Tl2AlGaSe4 (#121) / r²SCAN+rVV10 / volume 26 Å³/atom
NbWMn4 (#164) / PET-OMat-S (machine-learned potential) / volume 13 Å³/atom
Sc4Cu5Ag (#38) / SG4 / volume 16 Å³/atom
AgCuAlGaSe4 (#6) / hybrid DFT (HSE06) / volume 23 Å³/atom
CrBr2 (P42/mnm) / DFT (r2SCAN) / volume 28 Å³/atom
CdHg5Se6 (#157) / PET-OMAD-S+D3(BJ) (machine-learned potential) / volume 28 Å³/atom
CaTi2WO8 (#12) / DFT (PBEsol) / volume 12 Å³/atom
CaSnO3 (R-3) / DFT (PBEsol) / volume 13 Å³/atom; vs measured: volume 13.29 Å³/atom (diffraction)
Ag2CuAl4 (#44) / DFT (r2SCAN) / volume 16 Å³/atom
SrRhNiSb2 (#129) / DFT (PBEsol) / volume 21 Å³/atom
HgF2 (Fm-3m) / DFT (r2SCAN) / volume 14 Å³/atom; vs measured: volume 14.17 Å³/atom (diffraction)
ScTi2Co3 (P4/mmm) / rVV10 / volume 14 Å³/atom
Zr2Ni3CuGa2 (#156) / DFT (PBEsol) / volume 14 Å³/atom
B5P2AsSb2 (#160) / DFT (r2SCAN) / volume 15 Å³/atom
Sc2NbB6 (#191) / PET-MAD-S 1.6 (machine-learned potential) / volume 10 Å³/atom
YInGa2Al2N6 (#5) / LAK / volume 13 Å³/atom
Mg6Se4TeS (#8) / PBEsol+D3(BJ) / volume 26 Å³/atom
In5GaAs2Sb4 (#5) / PET-MAD-S 1.6+D3(BJ) (machine-learned potential) / volume 31 Å³/atom
AgZnAsO4 (#82) / DFT (LDA) (remark: doubtful: it relaxed to a cell whose proportions differ from the given one's by over 8%) / volume 13 Å³/atom
ordered ZnTe0.5S0.5 (#115) / r²SCAN+rVV10 / volume 24 Å³/atom
La7Ac (#225) / MACE-MPA-0 (machine-learned potential) / volume 38 Å³/atom
CuSn4 (#68) / DFT (r2SCAN) / volume 24 Å³/atom
Fr2NiHF3 (Fmm2) / DFT (PBEsol) / volume 24 Å³/atom
YbPd2Pt (#123) / LAK / volume 18 Å³/atom